First-principles data

Formula	Space group	System	Method	Remark	Result	measured
half-Heusler MnPtSn	F-43m	-	revPBE	-	net moment 1.3 μB per atom	saturation moment per atom 1.14 μB (C1b)
K2Te	Fm-3m	-	r2SCAN-L	-	energy of formation -1.2 eV per atom	-
PbCuAsS3	Pmn21	-	hybrid DFT (HSE06)	of the electrons alone, at long wavelengths	refractive index 2.70; birefringence 0.128	-
monoclinic Tl2Hg3Te4	C2/c	geometry optimized at the r²SCAN+rVV10 level	CAM-B3LYP	-	calculated least direct gap 3.61 eV	optical gap 0.9 eV (at an unstated temperature)
black orthorhombic CsPbI3	-	-	r2SCANh	-	volume 49 Å³ per atom	volume 44.39 Å³/atom (293 K, diffraction)
hexagonal TbInO3	P63cm	-	DFT (r2SCAN)	-	volume 14 Å³ per atom	volume 14.14 Å³/atom (273 K, diffraction)
YNiC2	Amm2	-	optB86b-vdW	-	energy of formation -0.4 eV per atom	-
M'-YTaO4	-	-	optB86b-vdW	-	lattice constant a 5.123 Å; lattice constant b 5.449 Å; lattice constant c 5.314 Å; cell angle β 96.59 degrees	a = 5.11, c = 5.292 Å (XRD, on the paper's own axes)